Computed values

compound; space group; case; observed; theory; remark; result
double perovskite Sr2AlTaO6; -; Te dopant on a Ta site, 1 of 4 replaced; -; RS-DDH; -; "computed widest gap near the Fermi level 2.311 eV; computed gap between filled and empty levels 1.773 eV; net spin moment of the cell 1 μB; largest spin moment on one atom 0.284 μB"
ordered PbS0.2Se0.4Te0.4; Fmm2, No. 42; Br dopant on a Te site (site 1 of 2), 1 of 6 replaced; -; HSE06; -; "computed widest gap near the Fermi level 0.844 eV; computed gap between filled and empty levels 0.000 eV"
GaSb; -; P dopant on a Sb site, 1 of 16 replaced; undoped GaSb (zincblende, F-43m): band gap 0.81 eV (4 K); PBE0; -; "computed widest gap near the Fermi level 1.525 eV; computed gap between filled and empty levels 1.525 eV"
sinoite (Si2N2O); -; Cu dopant on a Si site, 1 of 16 replaced; -; HSE06; -; "computed widest gap near the Fermi level 4.505 eV; computed gap between filled and empty levels 1.221 eV; net spin moment of the cell 3 μB; largest spin moment on one atom 0.976 μB"
ordered Mg0.5Cd0.5In2O4; C2/m, No. 12; Ti dopant on an In site (6-fold site), 1 of 8 replaced; -; HSE06; -; "computed widest gap near the Fermi level 1.920 eV; computed gap between filled and empty levels 0.000 eV"
NaAl11N12; P1, No. 1; pair arrangement: intermediate; -; HISS; -; "computed widest gap near the Fermi level 3.120 eV; computed gap between filled and empty levels 1.645 eV; net spin moment of the cell 4 μB; largest spin moment on one atom 0.666 μB"
GeSi13; Imm2, No. 44; -; -; HSE06; -; "computed widest gap near the Fermi level 1.105 eV; computed gap between filled and empty levels 1.105 eV"
Hg3Zn5FeSe9; Cm, No. 8; near pair; -; HSE06; doubtful; computed widest gap near the Fermi level 0.809 eV
ordered AlP0.75As0.25; Amm2, No. 38; neutral P vacancy defect (site 3 of 4), 32-atom simulation cell; -; B3PW91; doubtful: a hybrid seldom loses a moment, so this one has probably kept a false state from its start; "computed widest gap near the Fermi level 1.371 eV; computed gap between filled and empty levels 0.000 eV; net spin moment of the cell 0.000 μB; largest spin moment on one atom 0.000 μB"
ordered K0.4Li0.6I; C2/m, No. 12; neutral Li vacancy defect (6-fold site), 30-atom simulation cell; -; RS-DDH; -; "computed widest gap near the Fermi level 4.929 eV; largest spin moment on one atom 0.103 μB"
ordered Ge0.125Si0.875; P-4m2, No. 115; -; -; PBEsol; -; "computed widest gap near the Fermi level 0.407 eV; computed gap between filled and empty levels 0.407 eV"
Sr3Ti2SnO9; P-3m1, No. 164; -; -; HSE06; -; "computed widest gap near the Fermi level 4.196 eV; computed gap between filled and empty levels 4.196 eV"
RbSe; P31m, No. 157; -; -; LDA; -; "computed widest gap near the Fermi level 0.744 eV; computed gap between filled and empty levels 0.744 eV"
ordered Ga0.875Al0.125Se0.75S0.25; P3m1, No. 156; -; -; r2SCAN+D4; -; "computed widest gap near the Fermi level 1.448 eV; computed gap between filled and empty levels 1.448 eV"
La3BiO6; R-3, No. 148; Br dopant on an O site (site 2 of 2), 1 of 24 replaced; -; HSE06; -; "computed widest gap near the Fermi level 1.697 eV; computed gap between filled and empty levels 1.542 eV; net spin moment of the cell 1 μB; largest spin moment on one atom 0.134 μB"
Sb2SnSe5; P1, No. 1; neutral Se vacancy defect (site 2 of 5), 32-atom simulation cell; -; HISS+SOC; -; "computed widest gap near the Fermi level 2.177 eV; computed gap between filled and empty levels 2.177 eV"